Computed values

[GW (G₀W₀@PBEsol)] SnMgS2 (space group P4mm): theoretical minimum direct band gap = 1.962 eV
[GW (G₀W₀@LDA)] 1T-HfSe₂, (0001) in-plane biaxial strain of -0.75%: theoretical minimum direct band gap = 1.834 eV; vs experiment: unstrained HfSe2 (1T, P-3m1): smallest direct gap 2.02 eV (reflectivity)
[DFT-r2SCAN] Mg7PbSe6Te2 (space group Amm2), +2.4% uniaxial strain along [001]: theoretical minimum direct band gap = 2.294 eV
[HSE06@PBE] Li2TaNbO6 (space group R3), +3.6% biaxial strain in the (0001) plane, other dimensions held: theoretical minimum direct band gap = 5.351 eV
[GW (G₀W₀@PBE)] ordered Sn₀.₅Ge₀.₅O (space group P4mm, No. 99): theoretical minimum direct band gap = 2.721 eV
[HSE06@PBE] ordered Sn₀.₅Ge₀.₅O₂ (space group P2/c, No. 13), (001) in-plane biaxial strain of +2%: theoretical minimum direct band gap = 2.598 eV
[LDA (VWN)] wurtzite AlP (space group P63mc), +1% uniaxial strain along [11-20]: theoretical minimum direct band gap = 2.169 eV; vs experiment: unstrained AlP (zincblende, F-43m): smallest direct gap 3.63 eV (at zone centre, extrapolated to 0 K)
[LAK] CdHg₂ZnTe₄ (space group Pmm2, No. 25), +2.4% strain applied along the [001] axis: theoretical minimum direct band gap = 0.380 eV
[DFT-r2SCAN] NaHF₂ (space group R3̄m, No. 166), -3.6% strain applied along the [0001] axis: theoretical minimum direct band gap = 7.854 eV
[GW (G₀W₀@PBE)] ordered SnS₀.₅Se₀.₅ (space group Pmn2₁, No. 31): theoretical minimum direct band gap = 1.312 eV
[HSE06@PBE] InY₂AlN₄ (space group P3m1, No. 156): theoretical minimum direct band gap = 2.086 eV
[DFT-PBE] β-Ge₃N₄ (space group P6₃/m, No. 176), +2.4% [0001] uniaxial strain, lateral dimensions fixed: theoretical minimum direct band gap = 1.662 eV
[HSE06@PBE] ordered AlAs₀.₅P₀.₅ (space group R3m, No. 160): theoretical minimum direct band gap = 2.997 eV
[HSE03] BaSrTi2O6 (space group Fm-3m), at 20 GPa: theoretical minimum direct band gap = 3.165 eV; vs experiment: BaSrTi2O6 (alloy, Pm-3m): smallest direct gap 3.96 eV (film, optical transmittance)
[DFT-r2SCAN] ordered InTe₀.₅Se₀.₅, two-dimensional (2D) nanosheet, under an in-plane biaxial strain of +0.75%: theoretical minimum direct band gap = 1.591 eV
[DFT (LDA)] W₂MoO₉ (space group P3̄m1, No. 164): theoretical minimum direct band gap = 0.498 eV
[DFT-HSE06] SnFCl (space group P4/nmm, No. 129), using the PbFCl cell parameters: theoretical minimum direct band gap = 3.895 eV
[HSE06@PBE] SnHfSi₂O₈ (space group Imm2, No. 44), (001) in-plane biaxial strain of +0.8%: theoretical minimum direct band gap = 4.794 eV
[DFT-PBEsol] Al₄P₂AsSb (space group Pmm2, No. 25), +1% strain applied along the [100] axis: theoretical minimum direct band gap = 0.705 eV
[HSE06@PBE] inverse spinel Cd2SnO4 (space group Imma): theoretical minimum direct band gap = 1.709 eV
[HSE06@PBE] Cd₂HgS₂Se (space group P3m1, No. 156): theoretical minimum direct band gap = 0.940 eV
[TASK] PtSO (space group R3m, No. 160): theoretical minimum direct band gap = 1.858 eV
[HSEsol] Li₈HfO₆ (space group R3̄, No. 148), +3% biaxial strain in (0001), no Poisson relaxation: theoretical minimum direct band gap = 6.830 eV
[HSE06@PBE] WMoSe4 (space group P-6m2), -1% biaxial strain in the (0001) plane: theoretical minimum direct band gap = 2.086 eV; vs experiment: unstrained WMoSe4 (alloy, P63/mmc): smallest direct gap 1.6 eV (80 K, reflectance)
[HSE06@PBE] ordered Sn₀.₅Si₀.₅O₂ (space group C222₁, No. 20), +2.4% [100] uniaxial strain, lateral dimensions fixed: theoretical minimum direct band gap = 4.723 eV
[GLLB-SC] ordered Mg₀.₅Zn₀.₅O (space group R3m, No. 160), +1.2% strain applied along the [112̄0] axis: theoretical minimum direct band gap = 3.727 eV; vs experiment: Mg0.5Zn0.5O (alloy, P63mc): band gap 4.5 eV (film)
[DFT (LDA)] Ga₂Al₂SbPAs₂ (space group Aem2, No. 39), -4.5% biaxial strain in (010), no Poisson relaxation: theoretical minimum direct band gap = 0.380 eV
[DFT-HSE06] ordered CdS₀.₇₅Se₀.₂₅ (space group P3m1, No. 156): theoretical minimum direct band gap = 1.817 eV
[HSE06@PBE] Y2C2N4O (space group C2/c), +0.5% biaxial strain in the (001) plane: theoretical minimum direct band gap = 4.976 eV
[DFT-PBEsol] α-PbO2-type SnO₂ (space group Pbcn, No. 60): theoretical minimum direct band gap = 1.179 eV; vs experiment: SnO2 (Pbcn): band gap 3.74 eV (film, optical transmission)
[DFT (LDA)] AgI (space group F4̄3m, No. 216), starting from the zincblende phase: theoretical minimum direct band gap = 1.047 eV; vs experiment: band gap 2.8 eV (zincblende)
[HSE06@PBE] vacancy-ordered double perovskite Cs₂PdCl₆ (space group Fm3̄m, No. 225), using the Cs₂PdBr₆ cell parameters: theoretical minimum direct band gap = 2.871 eV